Calculated properties

Crystal	Symmetry	System	experiment	Theory	Remark	Result
Fe2C	Pnnm	spins alternating (001) planes	-	DFT-PBE	-	density of states within about 0.2 eV of the Fermi level 0.683 states/eV per atom; largest spin moment on one atom 1.709 μB
niobium molybdenum selenide (Nb3MoSe8)	Pmm2, No. 25	biaxially strained by +3% in the (010) plane	-	DFT (LDA)	doubtful: it includes the strain energy of another functional's geometry	energy relative to the unstrained cell 42.87 meV/atom
rubidium iron zirconium fluoride (Rb2Fe3ZrF12)	C2/m, No. 12	-	-	DFT-r2SCAN	-	largest spin moment on one atom 3.700 μB
Ga2Al3P3As2	Cm	-3% biaxial strain in the (100) plane	-	DFT-PBE	-	hole mass (harmonic mean over directions) 0.249 m_e; energy relative to the unstrained cell 20.18 meV/atom; mean in-plane stress, positive in tension -5.000 GPa
ScAlO3	I4/mcm	at 6 GPa	ScAlO3 (Pnma) at ambient pressure: volume 9.30 Å³/atom (293 K, diffraction)	MACE-MPA-0+D3(BJ) (machine-learned potential)	-	volume 9 Å³/atom
barium hafnium zirconium oxide (Ba2HfZrO6)	Fm-3m, No. 225	uniaxially strained by +1.5% along [110]	-	PET-OMAD-S+D3(BJ) (machine-learned potential)	-	volume 14 Å³/atom
lanthanum scandium aluminum oxide (LaScAl2O6)	Fm-3m, No. 225	-	-	SevenNet-l3i5 (machine-learned potential)	-	volume 10 Å³/atom
strontium vanadium niobium oxide (Sr2VNbO6)	P4/mmm, No. 123	-	-	DFT-PBE	-	energy of formation -2.8 eV/atom
Sn2HfS5Se	P3m1, No. 156	-	-	r2SCAN+D3(BJ)	-	energy of formation -1.0 eV/atom
YSc3GaN5	Cm	on the lattice of YSc3InN5	-	DFT-PBE	-	mean electron mass 0.33 m_e
FeSbO4	F222, No. 22	-	-	MACE-MPA-0 (machine-learned potential)	-	volume 13 Å³/atom
Sn3SiO8	Pmmm, No. 47	-	-	DFT-PBE	-	lattice constant a 3.117 Å; lattice constant b 6.584 Å; lattice constant c 6.704 Å; density 6.183 g/cm³; mean distance to the nearest neighbour 1.968 Å; shortest distance from Si to its first shell of neighbours 1.862 Å